Simulation summary

PET-MAD-S 1.6 (machine-learned potential) gives In2GaP2Bi [P3m1] (remark: without LO-TO splitting) a maximum zone-center phonon frequency (no LO-TO splitting) of 337 cm⁻¹.
r2SCAN+rVV10 predicts that InGaS2 [P63mc] (remark: without LO-TO splitting) has a maximum zone-center phonon frequency (no LO-TO splitting) of 330 cm⁻¹.
r²SCAN gives Al2PAs [P3m1] ((0001) biaxial strain, ε_∥ = +2%, ε_⊥ = 0) (remark: without LO-TO splitting) a maximum zone-center phonon frequency (no LO-TO splitting) of 456 cm⁻¹.
PBEsol predicts that w-boron nitride (remark: without LO-TO splitting) has a maximum zone-center phonon frequency (no LO-TO splitting) of 1117 cm⁻¹. In experiments on BN (hexagonal, AA' stacking, P63/mmc), the highest zone-centre phonon is 1367 cm⁻¹ (infrared spectroscopy).
LDA gives GeSi7 [P-43m] (remark: without LO-TO splitting) a maximum zone-center phonon frequency (no LO-TO splitting) of 503 cm⁻¹.
PBE gives wurtzite aluminium nitride [P63mc] (remark: without LO-TO splitting) a maximum zone-center phonon frequency (no LO-TO splitting) of 707 cm⁻¹. Experiment gives AlN (F-43m) a highest zone-centre phonon of 646 cm⁻¹ (film, infrared spectroscopic ellipsometry).
PBE+D3(BJ) predicts that Zn2SeS [P-4m2] ((001) biaxial strain, ε_∥ = +2%, ε_⊥ = 0) (remark: without LO-TO splitting) has a maximum zone-center phonon frequency (no LO-TO splitting) of 271 cm⁻¹.
r²SCAN gives rock salt hafnium mononitride [Fm-3m] (remark: without LO-TO splitting) a maximum zone-center phonon frequency (no LO-TO splitting) of 500 cm⁻¹.
PBEsol+D3(BJ) predicts that K3OCl [Pm-3m] (remark: without LO-TO splitting) has a maximum zone-center phonon frequency (no LO-TO splitting) of 299 cm⁻¹.
rVV10 predicts that Pb4NF4Cl [Cm] (remark: without LO-TO splitting) has a maximum zone-center phonon frequency (no LO-TO splitting) of 555 cm⁻¹.
PET-MAD-S 1.6 (machine-learned potential) gives ScInN2 [P3m1] (remark: without LO-TO splitting) a maximum zone-center phonon frequency (no LO-TO splitting) of 655 cm⁻¹.
r²SCAN gives marcasite-type nickel diantimonide (biaxial ε_∥ = -1.6%, (010) plane) (remark: without LO-TO splitting) a maximum zone-center phonon frequency (no LO-TO splitting) of 246 cm⁻¹.
PBEsol predicts that CaYPS [P4/mmm] (remark: without LO-TO splitting) has a maximum zone-center phonon frequency (no LO-TO splitting) of 294 cm⁻¹.
PBEsol predicts that Ca2Ti2MnO8 [C2/m] ((001) biaxial strain, ε_∥ = +2%, ε_⊥ = 0) (remark: without LO-TO splitting) has a maximum zone-center phonon frequency (no LO-TO splitting) of 653 cm⁻¹.
vdW-DF-cx gives SiSn [P63mc] (remark: without LO-TO splitting) a maximum zone-center phonon frequency (no LO-TO splitting) of 344 cm⁻¹.
PET-MAD-S 1.6 (machine-learned potential) gives β-MoGe2 [I4/mmm] (+1% biaxial strain in the (001) plane, other dimensions held) (remark: without LO-TO splitting) a maximum zone-center phonon frequency (no LO-TO splitting) of 251 cm⁻¹.
LDA predicts that WNb [Pm-3m] (at 8 GPa) (remark: without LO-TO splitting) has a maximum zone-center phonon frequency (no LO-TO splitting) of 250 cm⁻¹.
PBEsol gives YNiBi [F-43m] (in the YPtBi lattice) (remark: without LO-TO splitting) a maximum zone-center phonon frequency (no LO-TO splitting) of 145 cm⁻¹.
SevenNet-l3i5 (machine-learned potential) predicts that GeSiO4 [Cmmm] (on the lattice of TiSiO4) (remark: without LO-TO splitting) has a maximum zone-center phonon frequency (no LO-TO splitting) of 789 cm⁻¹.
PBE gives aluminium niobate (AlNbO4) [I41/a] (remark: without LO-TO splitting) a maximum zone-center phonon frequency (no LO-TO splitting) of 784 cm⁻¹.
SevenNet-l3i5 (machine-learned potential) predicts that Ti4NbN5 [C2/m] (remark: without LO-TO splitting) has a maximum zone-center phonon frequency (no LO-TO splitting) of 581 cm⁻¹.
LDA gives NbN [Fm-3m] (remark: without LO-TO splitting) a maximum zone-center phonon frequency (no LO-TO splitting) of 419 cm⁻¹.
PBE gives SnSi7C8 [Pm] (remark: without LO-TO splitting) a maximum zone-center phonon frequency (no LO-TO splitting) of 896 cm⁻¹.
PBEsol predicts that In2NAs [P-4m2] (remark: without LO-TO splitting) has a maximum zone-center phonon frequency (no LO-TO splitting) of 405 cm⁻¹.
r²SCAN gives ZnTe2O5 [Pbcn] (remark: without LO-TO splitting) a maximum zone-center phonon frequency (no LO-TO splitting) of 797 cm⁻¹.
PET-OMAD-S (machine-learned potential) predicts that InGaN2 [P3m1] (-1.5% biaxial strain in the (0001) plane) (remark: without LO-TO splitting) has a maximum zone-center phonon frequency (no LO-TO splitting) of 655 cm⁻¹.
LDA gives CdHgSSe [P3m1] ((0001) biaxial strain, ε_∥ = +2%, ε_⊥ = 0) (remark: without LO-TO splitting) a maximum zone-center phonon frequency (no LO-TO splitting) of 245 cm⁻¹.
MACE-MPA-0 (machine-learned potential) predicts that HfTiN2 [P4/mmm] (in the HfZrN2 lattice) (remark: without LO-TO splitting) has a maximum zone-center phonon frequency (no LO-TO splitting) of 380 cm⁻¹.
MACE-MPA-0 (machine-learned potential) gives MgFeO2 [P4/mmm] (remark: without LO-TO splitting) a maximum zone-center phonon frequency (no LO-TO splitting) of 621 cm⁻¹.
PET-MAD-S 1.6 (machine-learned potential) gives Zn6SSe5 [P3m1] (remark: without LO-TO splitting) a maximum zone-center phonon frequency (no LO-TO splitting) of 315 cm⁻¹.
PBEsol gives Ga5P2As2Sb [Imm2] (remark: without LO-TO splitting) a maximum zone-center phonon frequency (no LO-TO splitting) of 345 cm⁻¹.
PET-OMat-S (machine-learned potential) gives CoPtIr2Si4 [Pm] (remark: without LO-TO splitting) a maximum zone-center phonon frequency (no LO-TO splitting) of 449 cm⁻¹.